## holmium diboride (space group P6/mmm)
DFT (PBE) results
cell parameter along the c axis: 3.833 Å
measured: c = 3.813 Å (AlB2 type)

## silver dimolybdate (space group P-1)
DFT (PBEsol) results
cell parameter a: 6.043 Å
cell parameter along the b axis: 7.510 Å
cell parameter along the c axis: 7.572 Å
interaxial angle alpha: 112.09 deg
beta: 92.03 deg
unit cell angle ∠(a, b): 113.02 deg
measured: a = 6.095, b = 7.501, c = 7.681 Å (single crystal, single-crystal XRD, on the paper's own axes)

## B2 cesium chloride, after r2SCAN+rVV10 structural relaxation
hybrid DFT (HSE06) results
remark: on the structure from r²SCAN+rVV10
high-frequency relative permittivity: 2.74
measured: electronic permittivity = 2.69

## CsAg5Te3 (space group P42/mnm)
DFT (PBEsol) results
cell parameter a: 14.485 Å
cell parameter along the c axis: 4.494 Å
measured: a = 14.67, c = 4.6 Å

## ytterbium (space group Fm-3m)
LAK results
longitudinal velocity of sound: 2.15 km s⁻¹
shear wave velocity: 1.14 km s⁻¹
Debye temperature (Θ_D): 98.6 K
measured: Yb (fcc, Fm-3m): longitudinal speed of sound = 1820 m/s, or 1.82 km/s; Yb (phase not stated): Debye temperature = 118 K (low-temperature value)

## Mn3Al2Si3O12 (space group Ia-3d)
rev-vdW-DF2 results
formation enthalpy: -2.56 eV/atom
measured: formation enthalpy = -5695 kJ/mol (polycrystal)

## BaCuSeF (space group P4/nmm), at the r²SCAN equilibrium geometry
hybrid DFT (HSE06) results
computed E_g: 2.54 eV
measured: band gap = 3.0 eV (P4/nmm, 298 K, bulk, undoped)

## caesium carbonate (space group P21/c)
revPBE results
volume: 24.5 Å^3/atom
measured: volume = 21.21 Å³/atom (diffraction)